First-principles data

Nb3SnH (Ama2)
functional: r2SCAN meta-GGA
mass per unit volume: 8.57 g/cm^3
energy relative to competing phases: -30 meV/atom
cohesive energy of the solid: 5.27 eV/atom
total density of states (TDOS) at EF: 0.28 per eV per atom

CsAgZrTe₃ (cesium silver zirconium telluride) (P2₁/m), (011) face
functional: r2SCAN+rVV10
surface energy: 0.43 J/m2

SrZrGe2O7 (C2)
functional: r2SCAN meta-GGA
enthalpy of formation: -2.66 eV/atom

B20 RuSi, C interstitial defect
functional: the study of a defect (r2SCAN, against HSE06's band edges)
formation energy of the defect with the Fermi level at mid-gap, under growth conditions that favour it: 4.21 eV
interstitial E_f at EF = Eg/2 (elemental chemical potential): 4.21 eV

CuGaGeTe₄ (I-4), neutral Te monovacancy, tellurium chemical potential at its upper limit
functional: r2SCAN meta-GGA
energy of formation: 1.76 eV

ordered In₀.₅Al₀.₅P (P-4m2)
functional: r2SCANh
calculated band gap: 2.37 eV
lab value: In0.5Al0.5P (zincblende random alloy, F-43m): smallest direct gap = 2.6 eV (film, low-temperature optical absorption)

Sr₂Pd₂Pt₂P₃ (strontium palladium platinum phosphide) (I-4m2)
functional: r2SCAN meta-GGA
mass per unit volume: 8.50 g/cm^3
energy relative to competing phases: -4 meV/atom
cohesive energy of the solid: 4.74 eV/atom
total density of states (TDOS) at EF: 0.33 per eV per atom

GeSc₂Te₄ (C2/m), As substituting for Te
functional: the study of a defect (r2SCAN+rVV10, against HSE06's band edges)
formation energy of the defect with the Fermi level at mid-gap, under growth conditions that favour it: 0.54 eV
ΔHf of the defect at EF = E_VBM + Eg/2 on its energetically preferred site, in its most favorable growth limit: 0.54 eV